trigonal MgAs₂O₆ (P3̄1m) was studied in NEVPT2, where its energy of Ni²⁺'s ³T2 band equals 0.73 eV, its energy of Ni²⁺'s ³T1(F) band equals 1.25 eV and its energy of Ni²⁺'s ³T1(P) band equals 2.98 eV.
Within r2SCAN meta-GGA, tetragonal Cu₂Ge₅Te₄Se₈ (I4̄) is found to have a density of 5.16 g/cm³, a cohesive energy of 3.17 eV/atom and a states at Fermi level of 0.342 per eV per atom.
monoclinic Be₄P₆N₁₂S (Cm) was studied in r2SCAN meta-GGA, where its density equals 2.98 g/cm³, its energy above competing phases equals 289 meV/atom and its cohesive energy equals 4.77 eV/atom.
Si impurity in strained Ge(001) under Sb (ε = −3%, Δμ_Sb = −0.12 eV) was studied in LDA, where its surface energy equals 0.513 J/m², its distance to a phase boundary equals 0.52 eV and its segregation energy equals 0.0532 eV.
In the lab, Li2TeO4 (tetragonal, distorted inverse spinel, P4122) shows a density of 4.48 g/cm³ (measured density). monoclinic Li₂TeO₄ (C2/c) was studied in r2SCAN meta-GGA, where its density equals 4.59 g/cm³ and its cohesive energy equals 4.07 eV/atom.
Within r²SCAN+rVV10, NaY2GaSe4 (C2/m) is found to have a net magnetic moment of 0.00 μB/atom.
defect pyrochlore TlTaO₃ was studied in HSE06 hybrid DFT, where its calculated least direct gap equals 1.97 eV.
Within r2SCAN meta-GGA, the (311) surface plane of cubic YMgCu₄ (F4̄3m) is found to have a surface energy of 1.44 J/m2.
Within a hybrid's calculation of manganese's light (HSE06 ΔSCF on r²SCAN+U's structure, scaled to measurement), tetragonal CdSO₄ (I4̄2m) is found to have an energy of Mn²⁺'s emission of 2.43 eV.
orthorhombic CsRbSc₂O₄ (Pmma) was studied in r²SCAN+rVV10, where its volume equals 15.2 Å³/atom.
orthorhombic Ba₂AgGe₂ (Cmcm) was studied in GGA-PBE, where its volume equals 31.0 Å³/atom.
hexagonal Th₃RuIr₂Sn₃ (P6̄2m) was studied in r2SCAN meta-GGA, where its density equals 12.55 g/cm³, its energy above competing phases equals -33 meV/atom, its cohesive energy equals 6.25 eV/atom and its states at Fermi level equals 0.41 per eV per atom.
cubic CaIn₂O₄ (Fd3̄m) was studied in r2SCAN meta-GGA, where its formation energy equals -2.25 eV/atom.
Within DD-r²SCANH, monoclinic C₅H₃O₄ (P2₁/c) is found to have an excess of the least direct gap over the band gap by DD-r2SCANH of 0.00 eV.
In2O3: In2O3 with 1 Ga, 1 O and 1 H added, and 1 In removed, in charge state +1, structure fe0f39 was studied in r2SCAN meta-GGA, where its energy from the start equals -0.63 eV.
The (001) surface plane of tetragonal AgCuHgI₄ (I4̄) was studied in the study of adsorption in HSE06+D4 (starting from r²SCAN's structures), where its adsorption energy of CO by HSE06+D4 equals -0.65 eV.
Within r²SCAN+rVV10, the (001) surface of NaPaO3 (Pnma) is found to have a surface energy of 1.24 J/m2.
cubic Rb₂PtH₆ (Fm3̄m) was studied in HSE06 hybrid DFT, where its calculated band gap equals 5.08 eV.
MoS₂ incorporating 10% WS₂ and 10^20.5 niobium atoms per cm³, grown at 800 °C with anion share 1 under a hydrogen pressure of 10^−2 bar and subsequently heat-treated at 500 °C was studied in r²SCAN (remark: hydrogen from H2 or its compound with the anion, whichever gives it the lower chemical potential), where its log10 of the holes per cm³ equals 20.50, its acceptor level equals 0.0992 eV and its supersaturation equals 0.0169 eV.
Ba3Ta2O8 (R-3m) was studied in DD-r²SCANH with spin-orbit coupling, where its calculated band gap equals 7.51 eV.
Ba2NiThO6 (Fm-3m) was studied in r²SCAN+U, where its net magnetic moment equals 0.00 μB/atom.
Within r2SCAN meta-GGA, the (112) surface of DyMgSi (Pnma) is found to have a surface energy of 1.12 J/m2.
monoclinic TlInCl₆ (C2/m) was studied in HSE06 hybrid DFT, where its calculated least direct gap equals 3.06 eV.
Within r²SCAN, against HSE06's band edges, H at an interstitial site in cubic KNa₂Sb (Fm3̄m) is found to have a defect's donor level, below the conduction-band bottom of 0.28 eV, an interstitial hydrogen's acceptor level above the valence-band top of 1.13 eV and a defect's deepest level, from the nearer band edge of 0.28 eV.